Task: estimate the hybrid DFT (HSE06) result for Co2CuIn in P4/mmm.
Answer: volume per atom 14.2 Å3/atom

Q: What does DFT-PBEsol give for tetragonal LaSnN in P4/nmm, No. 129?
A: The intraband plasma frequency ωp (isotropic average) is 4.173 eV, the ωp (basal plane) is 5.025 eV, the intraband plasma energy for polarisation parallel to the c axis is 1.323 eV, the direction-averaged ρλ is 13.73 10⁻¹⁶ Ω m², the product of resistivity and electron mean free path in the ab plane is 9.685 10⁻¹⁶ Ω m² and the out-of-plane (c-axis) ρλ product is 83.13 10⁻¹⁶ Ω m².

Q: What does DFT-PBEsol give for tetragonal Fe2Cu3 in I4/mmm, No. 139?
A: The heat of formation is 0.13 eV per atom.

Task: estimate the rev-vdW-DF2 result for bcc Li (uniaxial [001] strain of -1.2%).
Answer: electronic density of states near the Fermi level (within about 0.2 eV) 0.484 states/eV per atom, Fermi velocity averaged over the Fermi surface 8.302 10⁵ m/s, E_strain -0.043 meV/atom and uniaxial tensile stress (negative in compression) 0.049 GPa

Task: estimate the DFT (r2SCAN) result for rhombohedral Tl3AsSe3 in R3m, No. 160 (under an applied pressure of 1.5 GPa) (remark: without LO-TO splitting).
Answer: ω_max(Γ) 246 cm⁻¹

Q: What does DFT (r2SCAN) give for tetragonal CdSiBi2 in I-42d, No. 122 (uniaxial [100] strain of +1%)?
A: The E_strain is 0.366 meV/atom and the uniaxial tensile stress (negative in compression) is 0.352 GPa.

Q: What does MACE-MPA-0 (machine-learned potential) give for Zr2PtNiGe2 in R3m?
A: The K0 is 161 GPa.

Task: estimate the DFT-PBEsol result for cubic NiAg3 in Pm-3m, No. 221 (remark: without LO-TO splitting).
Answer: ω_max(Γ) 203 cm⁻¹

Q: What does CHGNet 0.3.0 (machine-learned potential) give for trigonal Mg2EuAs2 in P-3m1, No. 164 ((0001) biaxial strain, ε = -1%)?
A: The E_strain is 1.163 meV/atom and the mean biaxial stress (tension positive) is -0.737 GPa.

Task: estimate the rSCAN result for tetragonal Ba2TaSnO6 in P4/mmm, No. 123.
Answer: electronic density of states near the Fermi level (within about 0.2 eV) 0.099 states/eV per atom

Q: What does DFT (LDA) give for tetragonal CaZn2Si2 in I4/mmm, No. 139?
A: The lowest zone-center optical phonon frequency (negative if imaginary) is -61.97 cm⁻¹.

Q: What does hybrid DFT (HSE06) give for Sn3Si2Ge in Imm2 (-1.5% biaxial strain in the (001) plane)?
A: The volume per atom is 27.0 Å3/atom.

Task: estimate the HSE06+BSE result for KGaO2 in P63/mmc (on the lattice of KScO2).
Answer: BSE refractive index at 589 nm 2.075

Task: estimate the DFT-PBEsol result for orthorhombic TiGeO4 in Cmmm, No. 65 (uniaxial [001] strain of -1.5%).
Answer: lowest zone-center optical phonon frequency (negative if imaginary) 127.6 cm⁻¹, Tr(κL)/3 at 300 K 21.45 W m⁻¹ K⁻¹ and Tr(κL)/3 at 300 K with zero isotopic mass variance 21.86 W m⁻¹ K⁻¹

Q: What does DFT-PBEsol give for D019 Ni3Sn ([1-100] axis strained by +2.4%, remaining dimensions unchanged)?
A: The calculated band gap Eg is 0.00 eV.
In the lab, unstrained Ni3Sn (P63/mmc) shows a band gap of 0 eV (metallic, no gap).

Q: What does PET-MAD-S 1.6 (machine-learned potential) give for hexagonal KZnSb in P-6m2, No. 187?
A: The heat of formation is -0.53 eV per atom.

Q: What does DFT (r2SCAN) give for CsCl-type CoHf?
A: The unit-cell edge length a is 3.170 Å, the crystal density is 12.38 g/cm3, the avg. NN distance rNN is 2.745 Å and the average distance between Hf and its 8 nearest neighbours is 2.745 Å.
In experiments on it, a = 3.164 Å (CsCl type).

Q: What does DFT-PBEsol give for orthorhombic SrCaCdAsSb in Cmc21, No. 36 (uniaxial [100] strain of -2%)?
A: The E_strain is 2.743 meV/atom and the uniaxial tensile stress (negative in compression) is -1.545 GPa.

Q: What does DFT (r2SCAN) give for cubic NiCo3 in Pm-3m, No. 221 (in the MoCo3 lattice)?
A: The calculated band gap Eg is 0.00 eV.

Q: What does DD-r2SCANH give for YGaCO in R-3m (-1.5% uniaxial strain along [1-100])?
A: The calculated band gap Eg is 1.70 eV.

Task: estimate the DFT-PBEsol result for LaPbSbO6 in P312 (remark: without LO-TO splitting).
Answer: ω_max(Γ) 635 cm⁻¹

Task: estimate the DFT-PBEsol result for BaWF6 in Fm-3m (+2% uniaxial strain along [001]) (remark: doubtful: the average over energy may be far from the value at the Fermi level itself, and can even change the other way).
Answer: electronic density of states near the Fermi level (within about 0.2 eV) 1.930 states/eV per atom

Task: estimate the DFT (r2SCAN) result for cubic HfPdAgZn in F-43m, No. 216.
Answer: electronic density of states near the Fermi level (within about 0.2 eV) 0.582 states/eV per atom, Fermi velocity averaged over the Fermi surface 4.974 10⁵ m/s, intraband plasma frequency ωp (isotropic average) 4.928 eV and direction-averaged ρλ 11.23 10⁻¹⁶ Ω m²

Q: What does PET-OMAD-S (machine-learned potential) give for hexagonal CaO in P63/mmc, No. 194 (remark: without LO-TO splitting)?
A: The ω_max(Γ) is 378 cm⁻¹.
As measured, CaO (Fm-3m) has a highest zone-centre phonon of 295 cm⁻¹ (infrared dielectric response).

Q: What does AM05 give for tetragonal CaSnO2S in P4mm, No. 99?
A: The calculated band gap Eg is 0.62 eV.

Q: What does PET-MAD-S 1.6 (machine-learned potential) give for rhombohedral MoV2C2 in R-3m, No. 166 (remark: without LO-TO splitting)?
A: The ω_max(Γ) is 665 cm⁻¹.

Q: What does HISS give for tetragonal Ti2Bi in I4/mmm, No. 139 (+3% biaxial strain parallel to (100), zero out-of-plane strain) (remark: doubtful: the cells may be in different spin or electronic states, so their differences needn't come from the stated change)?
A: The electronic density of states near the Fermi level (within about 0.2 eV) is 0.496 states/eV per atom and the E_strain is 25.68 meV/atom.

Task: estimate the DFT-PBEsol result for orthorhombic In4NAs3 in Pmm2, No. 25.
Answer: heat of formation -0.04 eV per atom

Task: estimate the DFT (r2SCAN) result for AgSiP in R3m (remark: without LO-TO splitting).
Answer: ω_max(Γ) 528 cm⁻¹

Task: estimate the MACE-MPA-0 (machine-learned potential) result for tetragonal Ta2W2Nb in I4mm, No. 107.
Answer: Hill-averaged shear modulus GH 75.70 GPa, Young's modulus E in the Hill approximation 206.8 GPa, elastic stiffness c11 418.3 GPa, elastic stiffness c12 177.6 GPa, elastic stiffness c13 176.6 GPa and elastic stiffness c33 416.6 GPa

Q: What does optPBE-vdW give for monoclinic CaPb2SnTe4 in P2/m, No. 10 (remark: doubtful)?
A: The mh* (harmonic average over directions) is 0.109 m0.

Q: What does PET-OMat-S+D3(BJ) (machine-learned potential) give for rhombohedral COSe in R3m, No. 160?
A: The volume per atom is 23.6 Å3/atom.